We ran PET-OMat-S (machine-learned potential) on KMgAs [P63mc] and found that its volume is 33.6 Å³/atom.

When GeTe (R3m) is measured, the density is 6.14 g/cm³. We ran GGA-PBEsol on germanium monotelluride (GeTe) [F-43m] and found that its density is 4.584 g/cm³, its mean distance to the nearest neighbour is 2.867 Å, its lattice constant a is 6.620 Å and its shortest distance from Ge to another atom is 2.867 Å.

We ran GGA-PBEsol on Ca2GeO4 [P-3m1] and found that its energy of formation is -2.47 eV/atom.

We ran SCAN on tin tetrafluoride (SnF4) [I4/mmm] (+1.6% equibiaxial strain in (001), other strain components zero) and found that its theoretical band gap is 3.99 eV.

We ran GGA-PBE on B2 rhodium aluminide [Pm-3m] (under 5 GPa) and found that its density of states within about 0.2 eV of the Fermi level is 0.269 states/eV per atom and its mean Fermi velocity is 5.663 10⁵ m/s.

We ran DFT-LDA on CoBi2Te4 [R-3m] (remark: doubtful) and found that its energy of formation is -0.01 eV/atom.

When Ba2ZrTiO6 [P4/mmm] is calculated with LAK (remark: doubtful: it includes the strain energy of another functional's geometry), the energy of formation is -3.48 eV/atom.

When VCoSi [F-43m] is calculated with MACE-MPA-0 (machine-learned potential), the shear modulus (Hill average) is 73.23 GPa, the Young's modulus (Hill average) is 195.0 GPa, the elastic constant C11 is 286.5 GPa, the elastic constant C12 is 146.4 GPa, the elastic constant C44 is 75.44 GPa and the Poisson's ratio (Hill average) is 0.332.

When ordered Hf0.5Zr0.5Se2 [C2/m] is calculated with PBE+D3(BJ), the shortest distance from Zr to its first shell of neighbours is 2.685 Å and the longest distance from Zr to its first shell of neighbours is 2.686 Å.

We ran MACE-MPA-0 (machine-learned potential) on Mn2Fe3Pt4Ni3 [Amm2] and found that its shear modulus (Hill average) is 84.66 GPa, its Young's modulus (Hill average) is 218.1 GPa, its Poisson's ratio (Hill average) is 0.288, its longitudinal speed of sound in a polycrystal is 4.724 km/s, its transverse speed of sound in a polycrystal is 2.577 km/s and its elastic Debye temperature is 360.3 K.

When La3Ti2N3O4 [I-4m2] (-1.5% uniaxial strain along [001]) is calculated with GGA-PBEsol, the mean transverse strain is 0.465 %.

When WMo2S6 [Cm] (ε_biax = +3% in the (001) plane) is calculated with PBE+D3(BJ), the lattice constant a is 5.628 Å, the lattice constant b is 9.748 Å, the lattice constant c is 6.195 Å, the density is 5.824 g/cm³, the mean distance to the nearest neighbour is 2.421 Å and the shortest distance from W to its first shell of neighbours is 2.419 Å.

We ran DFT-LDA on MoVS4 [P-3m1] and found that its density of states within about 0.4 eV of the Fermi level is 0.386 states/eV per atom, its spin polarisation near the Fermi level is -3.11 % and its largest spin moment on one atom is 0.168 μB.

When a sheet of GaSb3SeTe5 is calculated with HSEsol (remark: doubtful), the electron affinity is 4.61 eV.

We ran SCAN on SrMg2Bi2 [P-3m1] and found that its hole mass (harmonic mean over directions) is 0.112 m_e.

When YNbNiZn [Pm] is calculated with GGA-PBEsol, the density of states within about 0.2 eV of the Fermi level is 1.025 states/eV per atom and the mean Fermi velocity is 1.904 10⁵ m/s.

We ran PET-MAD-S 1.6 (machine-learned potential) on Sc3PTe7 [R3m] (under 4 GPa) and found that its volume is 28.8 Å³/atom.

We ran PET-OMAD-S+D3(BJ) (machine-learned potential) on Mg5Se2Te3 [I-4m2] and found that its energy of formation is -0.91 eV/atom.

We ran GGA-PBE on CoNiGe2 [Pmn21] (ε_biax = -1% in the (001) plane) and found that its lattice constant a is 3.372 Å, its lattice constant b is 5.265 Å, its lattice constant c is 6.020 Å, its density is 8.170 g/cm³, its mean distance to the nearest neighbour is 2.338 Å and its shortest distance from Ni to its first shell of neighbours is 2.325 Å.

We ran GGA-PBEsol on ordered Zr0.5Hf0.5Si [Pmc21] and found that its density of states within about 0.2 eV of the Fermi level is 0.242 states/eV per atom.

When MoSSe [P-6m2] (-0.8% axial strain in the [1-100] direction) is calculated with PBE+D3(BJ), the lowest optical phonon at the zone centre (negative if imaginary) is 33.75 cm⁻¹.

When Co2B (I4/mcm) is measured, the saturation moment per atom is 0.507 μB (Al2Cu type, bulk magnetic measurements). We ran r2SCAN meta-GGA on Co2B [I4/mcm] and found that its net moment is 0.90 μB/atom.

When Pb2HfRuO6 [Fm-3m] (+1.5% axial strain in the [110] direction) is calculated with GGA-PBEsol, the density of states within about 0.2 eV of the Fermi level is 0.303 states/eV per atom, the spin polarisation near the Fermi level is -77.87 %, the largest spin moment on one atom is 1.358 μB, the energy relative to the unstrained cell is 1.596 meV/atom and the uniaxial stress, positive in tension is 2.780 GPa.

We ran GGA-PBEsol on Nb2TiVO8 [C2/m] and found that its density of states within about 0.4 eV of the Fermi level is 0.462 states/eV per atom, its spin polarisation near the Fermi level is 53.08 % and its largest spin moment on one atom is 1.596 μB.

As measured, ScAg (Pm-3m) has a volume of 19.86 Å³/atom (diffraction). We ran GGA-PBEsol on B2 ScAg and found that its volume is 19.4 Å³/atom.

When InGa2AlO6 [R3] is calculated with DFT-LDA (remark: doubtful), the hole mass (harmonic mean over directions) is 1.613 m_e.

We ran GFN1-xTB (tight binding) on SnSiGe2 [P3m1] (+1.6% biaxial strain in the (0001) plane) and found that its energy relative to the unstrained cell is 4.670 meV/atom and its mean in-plane stress, positive in tension is 1.786 GPa.

Experiment gives SnO2 (tetragonal, P42/mnm) a formation enthalpy of -580.7 kJ/mol (298 K). When stannic oxide (SnO2) [P63mc] is calculated with SevenNet-l3i5 (machine-learned potential) (remark: doubtful: it includes the strain energy of another functional's geometry), the energy of formation is -1.47 eV/atom.

When Pd2Ni2GeSi3 [Pm] (ε_biax = +1% in the (001) plane) is calculated with GGA-PBEsol, the longest distance from Ni to its first shell of neighbours is 2.876 Å and the strain normal to the (001) plane is -1.208 %.

When GeCO4 [P2] is calculated with GGA-PBEsol, the energy of formation is -1.28 eV/atom.

We ran GGA-PBEsol on NaLiLa2Hf4O12 [P1] (cell parameters taken from NaLiLa2Ti4O12) and found that its mean distance to the nearest neighbour is 2.051 Å and its mean distance from the Hf site to its 6 nearest neighbours is 2.015 Å.

We ran GGA-PBEsol on MnAu [Pm-3m] (remark: not the ground state) and found that its net moment is 2.02 μB/atom.